First-principles data

Fe7Pt8Pd [Cmmm, #65]
functional: SevenNet-0 (machine-learned potential)
E_f: -0.17 eV/atom

BaCu2O2 [I4_1/amd, #141]
functional: MACE-MPA-0 (machine-learned potential)
volume per atom: 16.9 Å³ per atom
experiment: volume = 16.48 Å³/atom (diffraction)

WMoN2 [Imm2], +0.5% uniaxial strain along [100]
functional: DFT (r2SCAN)
volume per atom: 10.1 Å³ per atom

In2B3N3As2 [R3m, #160], at 6 GPa
functional: vdW-DF-cx
remark: doubtful
D(E) averaged from about 0.2 eV below to about 0.2 eV above EF: 0.161 states/eV per atom

CrFe3O6 [R3, #146], ε_biax = +1% in the (0001) plane
functional: rigid-ion Morse (force field)
E_strained − E_unstrained: 2.377 meV/atom
mean in-plane normal stress in the tension-positive convention: 3.939 GPa

BiCl3 [Pm-3m], -1% biaxial strain in the (001) plane
functional: DFT (PBE)
volume per atom: 39.3 Å³ per atom
experiment: unstrained BiCl3 (Pna21): volume = 27.58 Å³/atom (diffraction)

Si4Ge3C [P-43m]
functional: DFT (PBEsol)
remark: doubtful
D(E) averaged from about 0.2 eV below to about 0.2 eV above EF: 0.057 states/eV per atom

L12 Pt3Zn [Pm-3m]
functional: CHGNet 0.3.0 (machine-learned potential)
bulk modulus: 209 GPa